Computed values

| formula | symmetry | method | result | lab value |
|---|---|---|---|---|
| Cu2S | P43212, No. 96 | HSEsol | computed least direct gap 1.73 eV; density 6.09 g/cm³; energy above competing phases -28 meV/atom | density 5.93 g/cm³ (tetragonal, quenched high-pressure form, specific gravity); Cu2S (γ): smallest direct gap 1.7 eV (film, 300 K, transmission and reflection) |
| MgZrN2 | I41/amd, No. 141 | HSE06 hybrid DFT | computed least direct gap 1.59 eV | - |
| Zn2GeTe4 | I-4 | r2SCAN+rVV10 | computed least direct gap 0.73 eV | - |
| ordered InAs0.25P0.75 | P-43m, No. 215 | HSE06 hybrid DFT | computed least direct gap 1.09 eV; computed band gap with spin-orbit coupling 1.03 eV; density 4.94 g/cm³; energy above competing phases 5 meV/atom | - |
| La2N2S | C2/c, No. 15 | HSE06 hybrid DFT | computed least direct gap 1.38 eV | - |
| AgZnGaS3 | Cm, No. 8 | HSE06 hybrid DFT | computed least direct gap 1.93 eV; computed band gap with spin-orbit coupling 1.88 eV; density 4.43 g/cm³; energy above competing phases 22 meV/atom | - |
| zinc-blende MgSe | - | r2SCANh | computed least direct gap 3.86 eV; computed band gap with spin-orbit coupling 3.74 eV; density 3.26 g/cm³; energy above competing phases 5 meV/atom | band gap 4.05 eV (zinc blende, 300 K); MgSe (cubic): density 4.2 g/cm³ |
| ScSbS3 | Pnma | HSE06 hybrid DFT | computed least direct gap 2.25 eV; density 3.68 g/cm³; energy above competing phases -2 meV/atom | - |
| RbVO3 | Pbcm, No. 57 | HSE06 hybrid DFT | computed least direct gap 4.72 eV | band gap 3.1 eV (powder, 295 K, diffuse reflectance) |
| CdIn2S4 | Fd-3m, No. 227 | HSE06 hybrid DFT | computed least direct gap 2.36 eV; density 4.81 g/cm³; energy above competing phases -28 meV/atom | smallest direct gap 2.62 eV (spinel, 300 K, allowed transition, optical), density 4.93 g/cm³ (spinel) |
| Ag3Mo3O9(AsO4) | P-1 | HSE06 hybrid DFT | computed least direct gap 3.23 eV; density 5.26 g/cm³; energy above competing phases -4 meV/atom | - |
| TlBiP2Se6 | P21/c | HSE06 hybrid DFT | computed least direct gap 1.82 eV | band gap 1.27 eV (powder, 295 K, diffuse reflectance) |